HfZrSi2O8 (space group I-4m2), +2% biaxial strain in the (110) plane | MACE-MPA-0 (machine-learned potential) | energy difference ΔE with respect to the unstrained lattice 8.700 meV/atom | mean in-plane stress σ<sub>∥</sub> (positive = tensile) 6.185 GPa
TiSi2O6 (space group C222) | DFT-PBEsol | distance from Ti to its farthest first-shell neighbor 1.801 Å
Li<sub>6</sub>Fe<sub>5</sub>CoO<sub>12</sub> (space group C2/m) | PBE+U | largest local magnetic moment (spin contribution) 4.280 μB
SiC (space group P-6m2) | GFN1-xTB (tight binding) | V/N 10 Å³/atom [experiment: SiC (R3m): volume 10.35 Å³/atom (diffraction)]